Calculations on Re substituting for Mg in Mg2Si (Fm-3m) (1 in 32) with MS2 yield a theoretical widest band gap in the vicinity of the Fermi level of 0.356 eV and a theoretical gap between the highest occupied and lowest unoccupied levels of 0.000 eV. Measurements on undoped Mg2Si (Fm-3m) find a band gap of 0.78 eV (optical indirect gap). Calculations on Br incorporated on the S sublattice in BCuSSe (Cc, No. 9) (1-in-10 replacement) with DD-PBE0 yield a theoretical widest band gap in the vicinity of the Fermi level of 0.948 eV, a theoretical gap between the highest occupied and lowest unoccupied levels of 0.860 eV, a total spin magnetic moment of the cell of 1 μ_B and a maximum spin magnetic moment on a single atom of 0.219 μ_B. With HSE06 hybrid DFT, we obtain for Te substituting for P in CuPN2 (I-42d) (1 in 8) (remark: doubtful) a theoretical widest band gap in the vicinity of the Fermi level of 1.011 eV. Calculations on BH₃Na (P-1, No. 2) with r2SCAN+D3(BJ)-ATM yield a theoretical widest band gap in the vicinity of the Fermi level of 5.165 eV and a theoretical gap between the highest occupied and lowest unoccupied levels of 5.165 eV. Calculations on a neutral vacant Y site in AlN₆Sc₄Y (Pmm2, No. 25) (48-atom host supercell) with r2SCAN+D3(BJ) (remark: doubtful: the moment doesn't fit the electron count, so bands are partly filled on this k-mesh) yield a theoretical widest band gap in the vicinity of the Fermi level of 0.434 eV and a theoretical gap between the highest occupied and lowest unoccupied levels of 0.000 eV. Calculations on Sn incorporated on the Sb sublattice (next to 2 Al and 2 Ga) in AlGa₂Sb₃ (Cmc2₁, No. 36) (1-in-24 replacement) with r2SCAN meta-GGA yield a theoretical widest band gap in the vicinity of the Fermi level of 0.648 eV and a theoretical gap between the highest occupied and lowest unoccupied levels of 0.000 eV. Calculations on AlH₅K₂ (P4/mmm, No. 123) with HSE06 hybrid DFT yield a theoretical widest band gap in the vicinity of the Fermi level of 3.280 eV and a theoretical gap between the highest occupied and lowest unoccupied levels of 3.280 eV. With SG4, we obtain for Au incorporated on the Cu sublattice (site 2 of 2) in kesterite-type CZTS (1-in-8 replacement) a theoretical widest band gap in the vicinity of the Fermi level of 0.312 eV and a theoretical gap between the highest occupied and lowest unoccupied levels of 0.103 eV. Calculations on Y incorporated on the La sublattice in BaLa₂S₅Zn (I4/mcm, No. 140) (1-in-8 replacement) with DFT (PBEsol) yield a theoretical widest band gap in the vicinity of the Fermi level of 1.266 eV and a theoretical gap between the highest occupied and lowest unoccupied levels of 1.266 eV. With r2SCAN meta-GGA, we obtain for a neutral vacant Cs site in AgAu₂CsSe₂ (C2/m, No. 12) (36-atom host supercell) a theoretical widest band gap in the vicinity of the Fermi level of 1.965 eV and a theoretical gap between the highest occupied and lowest unoccupied levels of 0.000 eV. With HSE06 hybrid DFT, we obtain for Se incorporated on the O sublattice (site 1 of 3) in CdO₄Zn₃ (Pmn2₁, No. 31) (1-in-16 replacement) a theoretical widest band gap in the vicinity of the Fermi level of 1.861 eV and a theoretical gap between the highest occupied and lowest unoccupied levels of 1.861 eV. Experiment gives CdO4Zn3 (alloy, P63mc) a band gap of 2.46 eV (film, near-band-edge luminescence). Calculations on a neutral Sr vacancy in SrGe2O5 (P-1) (48-atom cell) with HSE06 hybrid DFT yield a theoretical widest band gap in the vicinity of the Fermi level of 2.256 eV, a theoretical gap between the highest occupied and lowest unoccupied levels of 1.620 eV, a total spin magnetic moment of the cell of 2 μ_B and a maximum spin magnetic moment on a single atom of 0.778 μ_B. Calculations on In incorporated on the Zn sublattice in As₂Mg₂Zn (P3m1, No. 156) (1-in-6 replacement) with MS0 yield a theoretical widest band gap in the vicinity of the Fermi level of 0.525 eV and a theoretical gap between the highest occupied and lowest unoccupied levels of 0.000 eV. Calculations on CdSe₄Y₂ (I4₁/amd, No. 141) with HISS yield a theoretical widest band gap in the vicinity of the Fermi level of 1.867 eV and a theoretical gap between the highest occupied and lowest unoccupied levels of 1.867 eV. Calculations on MgS₃Te₃Zn₅ (P3m1, No. 156) with HSE12s yield a theoretical widest band gap in the vicinity of the Fermi level of 1.207 eV and a theoretical gap between the highest occupied and lowest unoccupied levels of 1.207 eV. Calculations on Bi incorporated on the Si sublattice in Ca₂Li₄MgN₆Si₂ (C2/m, No. 12) (1-in-4 replacement) with SCAN yield a theoretical widest band gap in the vicinity of the Fermi level of 1.191 eV and a theoretical gap between the highest occupied and lowest unoccupied levels of 0.784 eV.